We ran MACE-MPA-0 (machine-learned potential) on VAuGa in P-62m (remark: not the ground state; doubtful: it relaxed to a cell whose proportions differ from the given one's by over 8%) and found that its shear modulus (Hill average) is 27.93 GPa, its Young's modulus (Hill average) is 77.55 GPa, its elastic constant C11 is 174.2 GPa, its elastic constant C12 is 137.7 GPa, its elastic constant C13 is 92.60 GPa and its elastic constant C33 is 114.0 GPa.
When As5 B1 Ga4 in R3m (ε = +1% along [11-20], all other strain components zero) is calculated with hybrid DFT (HSE06), the calculated band gap is 0.57 eV.
When α-tin monosulfide is calculated with DFT (r2SCAN), the lattice constant a is 11.34 Å, the lattice constant b is 3.955 Å, the lattice constant c is 4.554 Å, the density is 4.903 g/cm³, the mean distance to the nearest neighbour is 2.638 Å and the shortest distance from S to its first shell of neighbours is 2.638 Å. As measured, SnS (Pnma) has a = 11.2, b = 3.987, c = 4.334 Å (diffraction, on the paper's own axes) and a density of 5.22 g/cm³ (herzenbergite).
We ran PET-MAD-S 1.6 (machine-learned potential) on ZrNbGa4 in F-43m and found that its Poisson's ratio (Hill average) is 0.267, its longitudinal speed of sound in a polycrystal is 5.298 km/s, its transverse speed of sound in a polycrystal is 2.989 km/s and its elastic Debye temperature is 392.5 K.